DFT results

## WC-type molybdenum monophosphide, +0.8% axial strain in the [11̄00] direction
r2SCAN results
cell parameter a: 3.254 Å
unit-cell parameter c: 3.174 Å
mass density: 7.278 g/cm3
mean nearest-neighbor separation: 2.454 Å
min. P–1NN distance: 2.454 Å
longest P–X distance (X = first-shell neighbor): 2.459 Å
observed: unstrained MoP (WC type, P-6m2): a = 3.23, c = 3.2 Å; unstrained MoP (hexagonal, P-6m2): density 7.34 g/cm³ (298 K)

## In₂GaP₃ (P3m1), ε_biax = -0.75% in the (0001) plane
r2SCAN results
cell parameter a: 4.037 Å
unit-cell parameter c: 10.04 Å
mass density: 4.596 g/cm3
mean nearest-neighbor separation: 2.447 Å
min. Ga–1NN distance: 2.354 Å
longest Ga–X distance (X = first-shell neighbor): 2.441 Å

## Au₂Ag₈InSb (C2/m)
r2SCAN results
cell parameter a: 8.315 Å
length of lattice vector b: 8.247 Å
unit-cell parameter c: 6.731 Å
mass density: 11.28 g/cm3
mean nearest-neighbor separation: 2.906 Å
β (conventional cell): 107.7 °

## NbTi₃Sb₂P₂ (P3m1), -1.5% axial strain in the [0001] direction
r2SCAN results
cell parameter a: 3.676 Å
unit-cell parameter c: 12.38 Å
mass density: 6.212 g/cm3
mean nearest-neighbor separation: 2.539 Å
min. P–1NN distance: 2.428 Å
longest P–X distance (X = first-shell neighbor): 2.482 Å

## Sr₂Ca₂Bi₂S (I4/mmm), -4.5% axial strain in the [001] direction
HSE06 results
cell parameter a: 5.265 Å
unit-cell parameter c: 16.63 Å
mass density: 5.080 g/cm3
mean nearest-neighbor separation: 2.887 Å
min. Bi–1NN distance: 3.244 Å
longest Bi–X distance (X = first-shell neighbor): 3.798 Å

## ordered FrBa₀.₅Sr₀.₅F₃ (Fm3̄m)
r2SCAN results
cell parameter a: 9.853 Å
mass density: 5.451 g/cm3
mean nearest-neighbor separation: 2.621 Å
mean separation ⟨d⟩ between francium and its 12 closest neighbors: 3.484 Å

## InSbO3 (R3m), at 1.5 GPa
r2SCAN results
cell parameter a: 5.941 Å
unit-cell parameter c: 7.603 Å
mass density: 6.100 g/cm3
mean nearest-neighbor separation: 2.014 Å
min. Sb–1NN distance: 1.996 Å
longest Sb–X distance (X = first-shell neighbor): 1.996 Å

## AuCuCoSn (P3m1), at 10 GPa
r2SCAN results
cell parameter a: 3.884 Å
unit-cell parameter c: 4.821 Å
mass density: 11.55 g/cm3
mean nearest-neighbor separation: 2.455 Å
min. Au–1NN distance: 2.531 Å
longest Au–X distance (X = first-shell neighbor): 2.559 Å

## Rb₂LiRhBr₆ (P3̄m1), +1% axial strain in the [112̄0] direction
r2SCAN results
cell parameter a: 7.380 Å
unit-cell parameter c: 6.426 Å
mass density: 4.138 g/cm3
mean nearest-neighbor separation: 2.746 Å
min. Rb–1NN distance: 3.604 Å
longest Rb–X distance (X = first-shell neighbor): 3.730 Å

## Mg2GaSi (Amm2), -2.25% uniaxial strain along [100]
r2SCAN results
cell parameter a: 3.827 Å
length of lattice vector b: 4.116 Å
unit-cell parameter c: 9.598 Å
mass density: 3.216 g/cm3
mean nearest-neighbor separation: 2.573 Å
min. Ga–1NN distance: 2.437 Å

## Mn₆N (P3̄1m)
r2SCAN results
cell parameter a: 4.417 Å
unit-cell parameter c: 4.062 Å
mass density: 8.316 g/cm3
mean nearest-neighbor separation: 1.855 Å
min. N–1NN distance: 1.855 Å
longest N–X distance (X = first-shell neighbor): 1.855 Å

## YPd (Cmcm), +1.2% axial strain in the [010] direction
r2SCAN results
cell parameter a: 3.720 Å
length of lattice vector b: 10.59 Å
unit-cell parameter c: 4.544 Å
mass density: 7.250 g/cm3
mean nearest-neighbor separation: 2.922 Å
min. Pd–1NN distance: 2.904 Å

## MgZn₂S₃ (I4̄m2), pressure: 3 GPa
r2SCAN results
cell parameter a: 3.818 Å
unit-cell parameter c: 16.27 Å
mass density: 3.518 g/cm3
mean nearest-neighbor separation: 2.328 Å
min. S–1NN distance: 2.313 Å
longest S–X distance (X = first-shell neighbor): 2.396 Å

## Si4C3Ge (I-42m)
HSE06 results
cell parameter a: 4.657 Å
unit-cell parameter c: 9.197 Å
mass density: 3.680 g/cm3
mean nearest-neighbor separation: 1.963 Å
min. Si–1NN distance: 1.908 Å
longest Si–X distance (X = first-shell neighbor): 1.961 Å

## SnPtS2Se2 (C2/m), -1.6% uniaxial strain along [001]
r2SCAN+D3(BJ) results
cell parameter a: 13.40 Å
length of lattice vector b: 3.682 Å
unit-cell parameter c: 6.244 Å
mass density: 6.420 g/cm3
mean nearest-neighbor separation: 2.470 Å
min. S–1NN distance: 2.412 Å

## CuAu-type NbIr, ε_biax = -0.8% in the (110) plane
r2SCAN results
cell parameter a: 2.866 Å
unit-cell parameter c: 3.840 Å
mass density: 15.01 g/cm3
mean nearest-neighbor separation: 2.778 Å
min. Nb–1NN distance: 2.778 Å
longest Nb–X distance (X = first-shell neighbor): 2.866 Å
observed: unstrained NbIr (L1_0, P4/mmm): density 15.2 g/cm³; unstrained NbIr (P4/mmm): a = 2.848, c = 3.863 Å (diffraction)

## TiAg (P4/mmm)
r2SCAN results
cell parameter a: 2.812 Å
unit-cell parameter c: 4.243 Å
mass density: 7.706 g/cm3
mean nearest-neighbor separation: 2.812 Å
mean separation ⟨d⟩ between silver and its 12 closest neighbors: 2.876 Å
observed: a = 2.902, c = 4.077 Å (diffraction)

## La₂YO₃ (C2/m)
PBEsol results
cell parameter a: 6.039 Å
length of lattice vector b: 3.487 Å
unit-cell parameter c: 8.805 Å
mass density: 7.428 g/cm3
mean nearest-neighbor separation: 2.426 Å
mean separation ⟨d⟩ between yttrium and its 6 closest neighbors: 2.342 Å

## Zn₄AsPN₆ (Cm), ε_biax = +2% in the (010) plane
r2SCAN results
cell parameter a: 5.621 Å
length of lattice vector b: 9.335 Å
unit-cell parameter c: 5.147 Å
mass density: 5.552 g/cm3
mean nearest-neighbor separation: 1.805 Å
min. P–1NN distance: 1.626 Å

## ordered CdSe₀.₅Te₀.₅ (Pmn2₁)
r2SCAN results
cell parameter a: 4.495 Å
length of lattice vector b: 8.990 Å
unit-cell parameter c: 6.314 Å
mass density: 5.615 g/cm3
mean nearest-neighbor separation: 2.701 Å

## ordered V₅In₀.₅Ga₀.₅ (C2/m), ε_biax = +1% in the (100) plane
r2SCAN results
cell parameter a: 8.694 Å
length of lattice vector b: 6.257 Å
unit-cell parameter c: 6.624 Å
mass density: 6.806 g/cm3
mean nearest-neighbor separation: 2.523 Å
min. Ga–1NN distance: 2.678 Å

## InGeTe₂ (R3̄m)
r2SCAN results
cell parameter a: 4.308 Å
unit-cell parameter c: 21.16 Å
mass density: 6.484 g/cm3
mean nearest-neighbor separation: 3.025 Å
min. Te–1NN distance: 3.001 Å
longest Te–X distance (X = first-shell neighbor): 3.098 Å

## InAl₂P₂Sb (Cm)
r2SCAN results
cell parameter a: 13.60 Å
length of lattice vector b: 4.129 Å
unit-cell parameter c: 5.849 Å
mass density: 3.932 g/cm3
mean nearest-neighbor separation: 2.445 Å
β (conventional cell): 114.9 °

## PdNO₂F₆ (Cmmm), pressure: 1.5 GPa
r2SCAN+D3(BJ) results
cell parameter a: 6.367 Å
length of lattice vector b: 6.799 Å
unit-cell parameter c: 5.439 Å
mass density: 3.758 g/cm3
mean nearest-neighbor separation: 1.645 Å
⟨d⟩ from the Pd site to its 6 NNs: 1.874 Å